First-principles data

MACE-MPA-0 (machine-learned potential) run on C2HfSiTi3 (Cmcm, orthorhombic) finished: softest optical mode frequency at q = 0 (negative if unstable) = 47.62 cm^-1
DFT-r2SCAN run on CrHf6OsRu4 (Immm, orthorhombic) (remark: doubtful) finished: E_f = -0.67 eV atom⁻¹
DFT-r2SCAN run on As3Fe5Sb (Imm2, orthorhombic), [001]–[100] shear strain: +2.25% finished: DOS near EF (about ±0.2 eV) = 0.624 states/eV per atom, spin polarisation near the Fermi level = -42.47 %, largest local spin magnetic moment μ_spin = 2.878 μ_B, strain energy = 0.973 meV per atom, shear stress τ = 0.849 GPa
r2SCAN+D3(BJ) run on C16H28CuN2O2 (C2/c), -0.75% biaxial strain in the (100) plane finished: average volume per atom = 8.5 Å3/atom [measured: unstrained C16H28CuN2O2 (C2/c): volume = 9.14 Å³/atom (173 K, diffraction)]